Simulation summary

When CaB6N6H2 (space group P3) is calculated with HSE06 hybrid DFT, the calculated energy gap is 3.04 eV. We ran DFT (PBEsol) on Zr2Nb3Al (space group P63/mmc) and found that its calculated energy gap is 0.00 eV. When GaTeI (space group Pna2_1) is calculated with rev-vdW-DF2, the calculated energy gap is 1.06 eV. We ran HSE06+D3 on MoTeSe (space group Pnnm) and found that its calculated energy gap is 0.93 eV. We ran r2SCAN meta-GGA on Cs2SrHfO4 (space group C222_1) and found that its calculated energy gap is 3.56 eV. We ran HSE06 hybrid DFT on K2ZnSn (space group Cmcm) and found that its calculated energy gap is 0.58 eV. We ran vdW-DF3-opt2 on AgBr4 (space group R-3m) and found that its calculated energy gap is 0.00 eV. We ran r2SCAN meta-GGA on AcIrB (space group Cmce) and found that its calculated energy gap is 0.00 eV. When Ge3Ir2Te3 (space group R-3) is calculated with HSE06 hybrid DFT, the calculated energy gap is 0.89 eV. We ran QSGW on AgScS2 (space group R3m) and found that its calculated energy gap is 2.80 eV. When BaVO3F (space group Pnma) is calculated with r2SCANh, the calculated energy gap is 4.26 eV. We ran G0W0 with spin-orbit coupling on Ba2Y3Si2O8F5 (space group Pba2) and found that its calculated energy gap is 7.88 eV. We ran r2SCAN meta-GGA on PdSnTe (space group F-43m) and found that its calculated energy gap is 0.00 eV. When Ba2TiO4 (barium orthotitanate) (space group Fmm2) is calculated with DD-r2SCANH with spin-orbit coupling, the calculated energy gap is 4.36 eV. When Li3Ta2VO9 (space group P3c1) is calculated with DD-r2SCANH with spin-orbit coupling, the calculated energy gap is 4.28 eV. When LiAgGe2Cl6 (space group R3) is calculated with HSE06 hybrid DFT, the calculated energy gap is 4.72 eV. We ran HSE06 hybrid DFT on CsHfIO6 (space group P312) and found that its calculated energy gap is 4.00 eV. When Bi2InPSe3 (space group P3m1) is calculated with HSE06 hybrid DFT, the calculated energy gap is 1.08 eV. When KAgBr2 (space group R-3m) is calculated with optB86b-vdW, the calculated energy gap is 2.19 eV. When ZnAl2SiP4 (space group Pmn21) is calculated with r2SCAN+rVV10, the calculated energy gap is 1.76 eV. We ran HSE06 hybrid DFT on SrCdGeO4 (space group I-4) and found that its calculated energy gap is 3.60 eV. When hexagonal lanthanum chloride is calculated with r2SCAN+rVV10, the calculated energy gap is 4.43 eV. In the lab, LaCl3 (P63/m) shows a band gap of 7.0 eV. We ran r2SCAN meta-GGA on Na2PtIn (space group F-43m) and found that its calculated energy gap is 0.00 eV. When Cs2(NH2)F (space group Cm) is calculated with r2SCAN+rVV10, the calculated energy gap is 3.04 eV. When Li7F (space group P4/nmm) is calculated with r2SCAN+rVV10, the calculated energy gap is 0.00 eV. We ran r2SCAN+U on LiCrF6 (space group R-3) and found that its calculated energy gap is 0.76 eV. We ran r2SCAN+rVV10 on Li3(N3)2Cl (space group C2/m) and found that its calculated energy gap is 4.46 eV. When RbTa(PO4)2 (space group C2/c) (start: r²SCAN) is calculated with GW (G₀W₀@r2SCAN), the calculated energy gap is 6.60 eV. When BaMoO4 (barium molybdate) (space group P-6) is calculated with HSE06 hybrid DFT, the calculated energy gap is 3.69 eV. In the lab, BaMoO4 (scheelite, I41/a) shows an optical gap of 4.3 eV (powder, solid-state synthesis at 900 C, crystallite size 154 nm, UV-Vis absorption). We ran HSE06 hybrid DFT on beta-K2SO4-type cesium tetrachlorozincate and found that its calculated energy gap is 6.17 eV. When BaGeF6 (space group R-3m) is calculated with HSE06 hybrid DFT, the calculated energy gap is 8.63 eV. We ran HSE06 hybrid DFT on CsBr2Cl (cesium dibromochloride) (space group Pmma) and found that its calculated energy gap is 3.18 eV.